r²SCAN predicts that the (1 1 1) face of IrPmSi₂ (space group Cmcm) has a specific surface energy of 1.5 J/m².
r²SCAN predicts that SnMgAg₂S₄ (space group P4̄2m) has a magnetic moment of 0.0 Bohr magnetons per atom.
r²SCAN+rVV10 gives the (1 0 2) face of CuTlTe (space group P2₁/m) a specific surface energy of 0.3 J/m².
G0W0 from r²SCAN (with r²SCAN's spin-orbit coupling added) gives LaSb₃Te₆ (space group P2₁/m) a theoretical minimum direct band gap (G0W0+SOC) of 0.86 eV and a theoretical energy difference between the lowest direct and fundamental quasiparticle gaps (G₀W₀ including spin–orbit coupling) of 0.16 eV.
HSEsol predicts that Pb₁₅CaTe₁₆ (space group Im3̄m) has an E_f of -0.5 eV atom⁻¹.
r²SCAN predicts that ErPr₂Si₂ (space group P4/mbm) has an average volume per atom of 26 Å3/atom.
RPBE predicts that the (1 0 1) face of SnPdDy (space group Pnma) has a RPBE adsorption energy of O of -1.52 eV, a CO adsorption energy (RPBE) of -1.14 eV and a difference in adsorption energy (O minus CO) calculated with the RPBE functional of -0.379 eV.
r²SCAN+rVV10 predicts that Fe₃Ta₂Ge (space group P6₃/mmc) has an incompressibility of 196 GPa.
r²SCAN predicts that Pt₄Ba₃As₄ (space group Immm) has an incompressibility of 82 GPa.
r²SCANh predicts that SrMg28CdZn2O32 (space group I4/mmm) has an E_f of -2.8 eV atom⁻¹.
r²SCAN gives AgSO₂AsF₆ (space group P2₁/c) a high-frequency dielectric constant ε∞ (r2SCAN) of 2.35.
r²SCAN gives BaSnGe3O9 (space group P-6c2) an average volume per atom of 15 Å3/atom. As measured, it has a volume of 15.04 Å³/atom (diffraction).
r²SCAN, at 300 K with vibrations gives WYB₄ (space group Pbam) a mean atomic volume at T = 300 K (r²SCAN, lattice vibrations included) of 10.70 Å3/atom.
r²SCAN predicts that ZnCu₂Gd (space group P6₃/mmc) has an incompressibility of 84 GPa.
r²SCAN+rVV10 gives Tl₂Te₃ (space group C2/c) an E_f of -0.2 eV atom⁻¹. As measured, it has a formation enthalpy of -90.2 kJ/mol (at 298 K, by electromotive force measurements).
r²SCAN gives Re7Fe3 (space group P21) a minimum site-exchange energy of two unlike atoms of 0.17 eV.